Relaxed structures from a DFT study of AlSb (F-43m) with O on 3.12% of the Sb sites (5.4×10²⁰ cm⁻³); periodic array of neutral dopants, at the undoped r2SCAN+rVV10 lattice

They can include metastable forms, forms that only their symmetry keeps from distorting, and reference structures, such as a clean host or a free molecule. Many lattices were held, and may come from another functional.

A doped cell (32 Al, 1 O and 31 Sb atoms), relaxed in r2SCAN on the undoped crystal's lattice:
64
Lattice="12.3163 0 0 0 12.3163 0 0 0 12.3163" pbc="T T T"
Sb 1.528 1.433 1.433
Sb 1.552 7.804 1.433
Sb 4.512 10.765 1.433
Sb 10.884 10.789 1.433
Sb 7.697 1.531 1.531
Sb 4.61 4.618 1.531
Sb 10.786 4.62 1.531
Sb 7.699 7.707 1.531
Al 0.008 3.033 3.033
Al 3.072 6.204 3.033
Al 6.112 9.245 3.033
Al 9.283 12.309 3.033
Al 6.158 3.079 3.079
Al 9.237 6.158 3.079
Al 0.004 9.242 3.06
Al 3.075 12.312 3.06
Sb 4.61 1.531 4.618
Sb 10.786 1.531 4.62
Sb 1.54 4.619 4.619
Sb 7.698 4.619 4.619
Sb 4.61 7.707 4.62
Sb 10.786 7.707 4.618
Sb 1.54 10.777 4.619
Sb 7.698 10.777 4.619
Al 3.072 3.033 6.204
Al 9.237 3.079 6.158
Al 0.008 6.204 6.204
Al 6.158 6.158 6.158
Al 3.075 9.242 6.177
Al 9.283 9.245 6.204
Al 0.004 12.312 6.177
Al 6.112 12.309 6.204
Sb 7.699 1.531 7.707
Sb 4.61 4.62 7.707
Sb 10.786 4.618 7.707
Sb 7.697 7.707 7.707
Sb 1.552 1.433 7.804
Sb 1.528 7.804 7.804
Sb 4.512 10.789 7.804
Sb 10.884 10.765 7.804
Al 6.112 3.033 9.245
Al 0.004 3.06 9.242
Al 3.075 6.177 9.242
Al 9.283 6.204 9.245
Al 6.139 9.242 9.242
Al 9.256 12.312 9.242
Al 0.31 9.548 9.548
Al 2.769 12.006 9.548
Sb 4.512 1.433 10.765
Sb 10.884 1.433 10.789
Sb 1.54 4.619 10.777
Sb 7.698 4.619 10.777
Sb 4.512 7.804 10.789
Sb 10.884 7.804 10.765
O 1.54 10.777 10.777
Sb 7.698 10.777 10.777
Al 2.769 9.548 12.006
Al 0.31 12.006 12.006
Al 9.283 3.033 12.309
Al 3.075 3.06 12.312
Al 0.004 6.177 12.312
Al 6.112 6.204 12.309
Al 9.256 9.242 12.312
Al 6.139 12.312 12.312

A doped cell (32 Al, 1 O and 31 Sb atoms, net moment 1 μB), relaxed in r2SCAN on the undoped crystal's lattice:
64
Lattice="12.3163 0 0 0 12.3163 0 0 0 12.3163" pbc="T T T"
Al 9.277 3.04 0
Al 6.203 6.115 0.026
Al 3.12 9.196 0.041
Sb 1.518 1.388 1.365
Sb 10.929 10.799 1.365
Sb 7.692 1.515 1.512
Sb 4.63 4.584 1.549
Sb 10.801 4.625 1.512
Sb 7.734 7.687 1.549
Sb 1.573 7.664 1.573
Sb 4.652 10.744 1.573
Al 0.026 3.019 2.992
Al 0.019 9.255 3.041
Al 3.063 12.298 3.041
Al 9.298 12.292 2.992
Al 6.171 3.047 3.091
Al 3.106 6.115 3.122
Al 9.271 6.146 3.091
Al 6.202 9.21 3.122
Sb 4.592 1.516 4.612
Sb 10.764 1.553 4.57
Sb 7.695 4.622 4.615
Sb 10.801 7.726 4.612
Sb 1.538 10.779 4.619
Sb 7.731 10.793 4.65
Sb 1.524 4.586 4.651
Sb 4.629 7.687 4.653
Al 12.291 0.026 6.124
Al 9.23 3.088 6.149
Al 3.08 3.041 6.196
Al 6.171 6.147 6.191
Al 0.025 6.244 6.217
Al 3.078 9.239 6.18
Al 9.276 9.237 6.196
Al 6.074 12.292 6.217
Sb 1.498 1.505 7.732
Sb 7.651 1.553 7.684
Sb 4.592 4.625 7.721
Sb 10.764 4.667 7.684
Sb 7.692 7.725 7.722
Sb 10.813 10.819 7.733
Sb 1.519 7.87 7.847
Sb 4.447 10.799 7.848
Al 9.205 0.026 9.211
Al 12.291 3.113 9.211
Al 6.073 3.02 9.262
Al 3.063 6.196 9.256
Al 9.298 6.244 9.262
Al 6.122 9.255 9.256
Al 0.239 9.734 9.472
Al 2.582 12.08 9.472
O 1.101 11.218 10.332
Sb 10.814 1.503 10.735
Sb 4.447 1.389 10.754
Sb 1.538 4.618 10.775
Sb 7.731 4.586 10.761
Sb 4.653 7.665 10.81
Sb 10.929 7.871 10.754
Sb 7.699 10.779 10.775
Al 0.241 12.077 11.814
Al 3.078 3.057 12.315
Al 0.02 6.196 12.299
Al 9.261 9.239 12.314
Al 6.121 12.297 12.299
